First-principles data

Ga4NPAs2 (space group Amm2), Sb substituting for As, 1 in 8 / r2SCAN meta-GGA / substitution energy: 1.1 eV
Al3Mo2V2 (space group #166), tungsten substituting for molybdenum, site fraction 1/8 / r2SCAN meta-GGA / unit-cell parameter a: 4.342 Å / unit cell dimension c: 18.60 Å / average distance from the dopant site to its 14 nearest neighbors: 2.840 Å / ΔV_atom/V_atom: 0.060 %
Co7V3 (space group #12) / DFT (PBEsol) / density of states N(E) averaged over approximately EF ± 0.2 eV: 0.956 states/eV per atom
cubic inverse perovskite Ba3NSn, indium substituting for tin, site fraction 1/8 / SevenNet-0 (machine-learned potential) / substitution energy: 0.7 eV
ScPd2Ga (space group Fm-3m), (110) surface, 11.1 Å film / r2SCAN meta-GGA / mean distance to the closest neighbouring atom: 2.683 Å / film thickness (nucleus to nucleus): 9.104 Å / minimum interatomic distance: 2.616 Å
Ge2LaNiRu (space group #119), neutral nickel antisite on the ruthenium site, pure-element reservoirs, 25-atom supercell / vdW-DF2 (remark: doubtful: it includes the strain energy of another functional's geometry) / formation energy E_f: -0.3 eV
Ag16Ca6N (space group #229), cadmium substituting for calcium, site fraction 1/12 / DFT (PBEsol) / substitution energy: 1.4 eV
Br6K2Ru(110) slab (space group #12), d_slab = 11.7 Å / r2SCAN meta-GGA / surface energy: 0.1 J m⁻²
AlCaIr2Nb(100) slab (space group #119), d_slab = 8.3 Å / r2SCAN+rVV10 / WF: 3.9 eV
BaSr3S4 (space group Cmmm) / HSE06 hybrid DFT / calculated largest eigenvalue gap in the neighborhood of the Fermi level: 3.330 eV / calculated HOMO-LUMO gap: 3.330 eV
Fe3Mn2Ni2(100) slab (space group #12), d_slab = 4.9 Å / HSE06 hybrid DFT (remark: not the ground state; doubtful: it includes the strain energy of another functional's geometry) / surface energy: 1.6 J m⁻²
GeO2 (space group Ima2), Bi substituting for Ge, 1 in 12 / HSE06 hybrid DFT / calculated largest eigenvalue gap in the neighborhood of the Fermi level: 2.572 eV / calculated HOMO-LUMO gap: 1.896 eV / total magnetic moment per cell: 1 μ_B / maximum atom-resolved spin moment: 0.355 μ_B; vs measured: undoped GeO2 (rutile, P42/mnm): band gap 4.68 eV (10 K, optical absorption)
LaPd6Y (space group #123) / LAK / density of states N(E) averaged over approximately EF ± 0.4 eV: 0.281 states/eV per atom
Al2Si2P3Br3 (space group P31m), sheet, 3 layers / mTASK (remark: doubtful) / electron affinity χ: 3.6 eV
Nb8Pd, thin (001)-oriented layer, t_film ≈ 14 Å, surface ∥ parent {110}_cubic, outermost Nb → Zr / HSE06 hybrid DFT / WF: 4.4 eV
silicon monotelluride, gallium substituting for silicon in a sheet, site fraction 1/18 / r2SCAN meta-GGA / unit-cell parameter a: 3.848 Å / cell length b: 4.073 Å / vertical height h between the lowest and highest atoms: 4.654 Å / average distance from the dopant site to its 4 nearest neighbors: 2.522 Å / per-atom area change ΔA/A0: -0.082 %
Mn2O8WZr(100) slab (space group #65), d_slab = 9.7 Å / HISS (remark: not the ground state) / electron affinity χ: 5.2 eV
NaTmS2O8 (space group P21/m), (010) surface, 3.4 Å film / HSE06 hybrid DFT / IP: 8.3 eV
ScTaCr4 (space group F-43m), neutral Sc vacancy, 24-atom cell, from the pure elements / DFT-LDA (remark: doubtful: it includes the strain energy of another functional's geometry) / formation energy E_f: 5.6 eV
Cu4SbSn (space group #216) / DFT (PBEsol) / density of states N(E) averaged over approximately EF ± 0.4 eV: 0.323 states/eV per atom
γ-H4IN, atomically thin sheet, 2L / r2SCAN+SOC / electron band mass: 0.40 m₀
Pb5Se4Te (space group #139) / HISS / calculated smallest direct gap: 0.729 eV
FeMn3(100) slab (space group #139), d_slab = 7.0 Å / DFT (PBEsol) (remark: doubtful) / mean distance to the closest neighbouring atom: 2.325 Å / film thickness (nucleus to nucleus): 6.128 Å / minimum interatomic distance: 2.304 Å
W2B (space group I4/mcm), Se substituting for B, 1 in 8 / r2SCAN+SOC / density of states N(E) averaged over approximately EF ± 0.4 eV: 0.510 states/eV per atom